compound & symmetry & case & measured & method & result \\
\hline
rhombohedral ScAlO₃ & R3̄ & - & ScAlO3 (Pnma): volume 9.30 Å³/atom (diffraction) & MACE-MPA-0 (machine-learned potential) & atomic volume 10.3 Å3/atom \\
Ge2Sb2Te5 & Cm & (010) surface, 6.0 Å film & - & PBE+rVV10L & ionisation energy 4.32 eV \\
rhombohedral ZnGeN₂ & R3̄m & neutral interstitial O (Oᵢ), relative to the pure elements, supercell of 28 atoms & - & DFT (PBE) & E_f 0.05 eV \\
CdZn3O4 & Cm & - & - & DFT (PBEsol) & atomic volume 12.8 Å3/atom \\
monoclinic LiCa₄GaAs₄ & Cm & (010) surface plane, film thickness 4.2 Å & - & HSE06@PBE & ionisation energy 4.87 eV \\
cubic Si₄Ge₃C & P4̄3m & - & - & PW91 & density of states within about 0.4 eV of the Fermi energy 0.098 states/eV per atom; enthalpy of mixing ΔH_mix from the F4̄3m end members SiC and SiGe 269.8 meV per atom \\
moganite (SiO2) & C2/c & (001) surface, 3.4 Å film & SiO2 (phase not stated): mean surface energy 0.2577 J/m² (powder, filler surface in air, sum of dispersion and polar components, gravimetric wetting measurement) & non-SCC DFTB (tight binding) & surface formation energy 1.03 J m⁻² \\
tetragonal TiMoPd₂Si₄ & P4/mmm & neutral Ti vacancy (V_Ti), periodic cell with 32 atoms & - & DFT (PBEsol) & density of states within about 0.4 eV of the Fermi energy 0.464 states/eV per atom \\